{"formula": "Ti2InGa", "sg": "No. 123", "xc": "r2SCAN", "bulk modulus [GPa]": 115}
{"formula": "LuInCr2O8", "sg": "No. 164", "xc": "r2SCAN", "bulk modulus [GPa]": 28}
{"formula": "Ti5Co", "sg": "P4/mmm", "xc": "PBEsol", "bulk modulus [GPa]": 132}
{"formula": "Sc4AsTeSe3", "sg": "No. 1", "case": "ordered variant in P1", "xc": "PET-OMAD-S (machine-learned potential)", "bulk modulus [GPa]": 60}
{"formula": "Hf2PtGe", "sg": "No. 11", "xc": "SevenNet-0 (machine-learned potential)", "bulk modulus [GPa]": 147}
{"formula": "V2CrCu", "sg": "No. 123", "xc": "HISS", "bulk modulus [GPa]": 226}
{"formula": "AlB2-type WB2", "sg": "No. 191", "xc": "optB88-vdW", "bulk modulus [GPa]": 314, "expt.": "WB2 (P63/mmc): bulk modulus = 349 GPa (powder, ultrasonic)"}
{"formula": "TiMo", "sg": "No. 59", "xc": "PET-OMat-S (machine-learned potential)", "bulk modulus [GPa]": 160}
{"formula": "Pt5Ni4", "sg": "C2/m", "xc": "EAM (force field)", "bulk modulus [GPa]": 222}
{"formula": "Fr3HI2", "sg": "No. 164", "xc": "HSEsol", "bulk modulus [GPa]": 9}
{"formula": "CaSiS3", "sg": "No. 221", "xc": "MACE-MPA-0 (machine-learned potential)", "bulk modulus [GPa]": 69}
{"formula": "Co2MnGa", "sg": "No. 123", "case": "P4/mmm starting geometry (form 1)", "xc": "PBEsol", "bulk modulus [GPa]": 212}
{"formula": "YHg2Al2", "sg": "No. 139", "xc": "HSE06", "bulk modulus [GPa]": 85}
{"formula": "Ti2Nb4Ni9", "sg": "No. 2", "xc": "PBEsol", "bulk modulus [GPa]": 200}
{"formula": "LaRuPbSi", "sg": "No. 11", "xc": "HSE06", "bulk modulus [GPa]": 101}
{"formula": "Hf3Fe", "sg": "No. 62", "xc": "MACE-MPA-0 (machine-learned potential)", "bulk modulus [GPa]": 109}
{"formula": "HoFe3Zn2", "sg": "No. 191", "xc": "PET-OMat-S (machine-learned potential)", "bulk modulus [GPa]": 92}
{"formula": "TlSbTe2", "sg": "No. 160", "xc": "PBEsol", "bulk modulus [GPa]": 35}
{"formula": "Lu3AlTe6", "sg": "No. 148", "xc": "MACE-MPA-0 (machine-learned potential)", "bulk modulus [GPa]": 34}
{"formula": "RbVN2", "sg": "No. 227", "case": "same cell size and shape as CsVN2", "xc": "PET-MAD-S 1.6 (machine-learned potential)", "bulk modulus [GPa]": 99}
{"formula": "Cr5Fe3", "sg": "No. 65", "xc": "MEAM (force field)", "bulk modulus [GPa]": 195}
{"formula": "V2TiReS8", "sg": "No. 25", "xc": "rVV10", "bulk modulus [GPa]": 53}
{"formula": "TaMn2Ga", "sg": "No. 225", "xc": "r2SCAN", "bulk modulus [GPa]": 114}
{"formula": "MgCd2Cu2O5", "sg": "Cm", "xc": "PET-OMat-S (machine-learned potential)", "remark": "not the ground state", "bulk modulus [GPa]": 100}